First-principles data

Calculations on Ni2O(SO4)2·9H2O (P1) with r2SCAN+rVV10 yield an atomic volume of 8.3 Å³ per atom. Calculations on FeSi3P5 (P1) with r2SCAN+rVV10 yield an atomic volume of 15.9 Å³ per atom. With r²SCAN, we obtain for Ba2CaRuSb3 (Cmcm) an atomic volume of 33.6 Å³ per atom. With r²SCAN, we obtain for Nd2NiPtO6 (P2_1/c) a shear elastic modulus of 64 GPa and a Young's modulus (Y) of 171 GPa. With r²SCAN, we obtain for a (131)-oriented K6PbMgSc4S12 surface (P2/m) a specific surface energy of 0.33 J m⁻². With r2SCAN+rVV10, we obtain for AlTiS3 (C2/m) an E_f of -1.44 eV per atom. Calculations on Sc4Ni2C (Fd-3m) with PBEsol yield a K_0 of 115 GPa. With r²SCAN, we obtain for a (331)-oriented L21 Co2MnSi surface a vacuum work function of 4.34 eV. With r²SCAN, we obtain for TaV2In (P6_3/mmc) an E_f of 0.23 eV per atom. Calculations on FeO (C2/c) with r2SCAN+U yield a largest local moment of 3.39 μB, a spontaneous magnetization of 0.00 T and an energy of the lowest non-ferromagnetic order relative to the ferromagnetic state of -54 meV per magnetic atom. Experimentally, FeO (Fm-3m) has an ordered moment of 4.03 μB (for Fe, for the composition Fe₀.₉₉O, at 8 K, by neutron diffraction, on a powder). Calculations on Mg2TaO4 (Immm) with r²SCAN yield a computed E_gap of 0.26 eV. With HSE06, we obtain for RbKAgO(NO3) (Pca2_1) a computed E_gap of 2.21 eV. With r²SCAN, we obtain for Fe2Pd3Si (P4/mmm) a net spin moment of 1.12 Bohr magnetons per atom. With G0W0@HSE06 with spin-orbit coupling, we obtain for InSn2Te (P-3m1) (start: HSE06) a G0W0 class margin of 0.04 eV, a signed inversion gap at the G0W0 level (negative when bands are inverted) of -0.04 eV and a lasting inversion energy from one-shot GW of 0.00 eV. With r2SCAN+U, we obtain for Pb2Mo2O(P2O7)2 (P-1) a density ρ of 4.40 g/cm^3 and a ΔE vs. competing phases of 170 meV/atom. With PBEsol+DMFT at 600 K with a fixed double counting, paramagnetic, we obtain for Co14Ni (P42/mnm) an energy gap from paramagnetic DMFT of 0.0 eV, a m*/m_DFT from DMFT of 2.42, a DMFT-calculated electronic heat capacity coefficient per f.u. of 314.3 mJ/(mol K²), a largest single-axis instantaneous local moment from dynamical mean-field theory of 1.70 μB and a max. long-lived local moment m_z (DMFT, PM phase) of 1.04 μB. With r²SCAN, we obtain for Nb3N2 (P6_3/mcm) a net spin moment of 0.00 Bohr magnetons per atom. Calculations on Be2AlO2N (Cmc2_1) with r²SCAN yield a shear elastic modulus of 132 GPa and a Young's modulus (Y) of 325 GPa. Calculations on aragonite-type BaCO3 with r²SCAN yield a density ρ of 4.23 g/cm^3 and a cohesive energy E_c of 6.06 eV per atom. Measurements on BaCO3 (Pnma) find a density of 4.3 g/cm³ (witherite). Calculations on ScNi2Si2 (I4/mmm) (temperature: 300) with Boltzmann equation in r2SCAN (remark: without scattering by electrons; metallic, and in good metals electrons carry most of the heat; the lattice part leaves out scattering by electrons, so may be too high) yield an average κ_L at 300 K (BTE, r2SCAN) of 14.46 W/m-K, a lattice thermal conductivity along the least conductive direction at 300 K (BTE, r2SCAN) of 14.03 W/m-K and a highest-to-lowest directional ratio of lattice thermal conductivity κ_l at 300 K obtained by solving the BTE with r2SCAN force constants of 1.09. With HSE06, we obtain for Cu4PdO5 (Cccm) a computed direct band gap of 3.26 eV, a density ρ of 6.57 g/cm^3 and a ΔE vs. competing phases of -4 meV/atom. With r²SCAN, we obtain for BaSr5As3 (P1) an atomic volume of 36.2 Å³ per atom. Calculations on NbCoB (P-62m) (compare: mixture) with RPBE against the same mixture relaxed again yield a RPBE energy relative to the mixture of competing phases of -18 meV/atom. With r²SCAN, we obtain for Sr2Ca2NiMnNb2O12 (Cc) a net spin moment of 0.00 Bohr magnetons per atom.